Calculated properties

- LiO4Cl, sheet: PBE+D3(BJ) electron affinity χ 2.05 eV
- ordered Ge$_{0.5}$Si$_{0.5}$O$_{2}$ [No. 65]: PBE0@PBE calculated E$_{g}$ (direct) 5.886 eV
- Be$_{3}$CS [No. 156]: PBE+D3(BJ) (remark: doubtful) CBM effective mass 0.37 m₀
- MnGa$_{4}$ [No. 229]: LDA (VWN) highest spin moment of any atom 0.863 Bohr magnetons [measured: ordered moment 0.8 μB (cubic PtHg4 type, for Mn, 1.5 K, neutron powder diffraction)]
- Ag$_{2}$TaNbO$_{6}$ [No. 15]: MACE-MPA-0 (machine-learned potential) (remark: without LO-TO splitting) ω$_{max}$(Γ) 691 cm^-1
- Ga$_{4}$TeSe$_{2}$S [No. 156], uniaxial [11-20] strain of +1%, laterally clamped: PBE+D3(BJ) CBM effective mass 0.11 m₀
- Cu$_{3}$TeS$_{3}$Cl [No. 160], (10-10) plane strained biaxially by -2.4%, remaining dimensions unchanged: r2SCAN0 calculated energy band gap 2.57 eV
- ordered GeSe$_{0.5}$Te$_{0.5}$ [No. 166]: SCAN calculated E$_{g}$ (direct) 0.326 eV
- L10 MnPt: rSCAN magnetic moment 0.00 μB/atom
- CdZnTe2 [P3m1]: PBE volume 32.9 Å³ per atom
- TiNbSi$_{2}$ [No. 71]: PET-OMat-S (machine-learned potential) bulk modulus 152 GPa
- Na$_{4}$AgCoO$_{4}$ [No. 31]: r2SCAN magnetic moment 0.00 μB/atom
- rutile-type CoF$_{2}$: PBEsol highest spin moment of any atom 2.530 Bohr magnetons [measured: ordered moment 2.57 μB (for Co, at a low temperature)]
- CdIn$_{2}$Se$_{4}$ [No. 111], shear strain of +6.75% between the [110] and [001] directions: HSE06@PBE calculated energy band gap 1.50 eV [measured: unstrained CdIn2Se4 (α, P-42m): band gap 1.51 eV (indirect, absorption edge)]
- LuAgS$_{2}$ [No. 141], (100) in-plane biaxial strain of -0.8%: HSE06@PBE calculated E$_{g}$ (direct) 3.557 eV
- Se [No. 221]: LDA (remark: doubtful: it includes the strain energy of another functional's geometry) energy per atom referenced to the P3121 structure 68.82 meV per atom
- WTiO$_{4}$ [No. 65], at a pressure of 8 GPa: PBEsol unit cell dimension a 6.564 Å, lattice parameter b 6.779 Å, c-axis lattice parameter 2.807 Å, ρ 7.864 g cm⁻³, average distance from each atom to its closest neighbor 1.946 Å, smallest first-neighbour distance of tungsten 1.935 Å
- tetragonal CaTiO$_{3}$ [No. 140], -2% uniaxial strain parallel to [110]: GLLB-SC calculated E$_{g}$ (direct) 4.468 eV [measured: unstrained CaTiO3 (orthorhombic perovskite, Pnma): smallest direct gap 3.5 eV (Gamma-Gamma, approximate)]
- MoO$_{3}$-II: r2SCAN+rVV10 calculated energy band gap 2.06 eV [measured: MoO3 (α): band gap 3.0 eV (approximate, reported values vary from 2.7 to 3.2 eV)]
- Mg$_{3}$P$_{2}$ [No. 224], (111) in-plane biaxial strain of +1.5%: GW (G0W0@PBE) calculated E$_{g}$ (direct) 1.664 eV [measured: unstrained Mg3P2 (Ia-3): band gap 1.6 eV (approximate value)]
- Mn$_{2}$OSe [No. 166], at a pressure of 10 GPa: PBEsol relative volume variation -7.808 %
- In$_{3}$GaSe$_{3}$S [No. 156], (0001) in-plane biaxial strain of -1.5%: PBE+D3(BJ) unit cell dimension a 3.870 Å, c-axis lattice parameter 16.52 Å, ρ 5.295 g cm⁻³, average distance from each atom to its closest neighbor 2.571 Å, smallest first-neighbour distance of indium 2.532 Å, distance from indium to the furthest atom in its first coordination sphere 2.782 Å
- SrSnO$_{3}$ [No. 74]: rigid-ion Morse (force field) energy per atom referenced to the Pnma structure 0.82 meV per atom
- CsCoNiF6 [Imma]: r2SCAN magnetic moment 0.22 μB/atom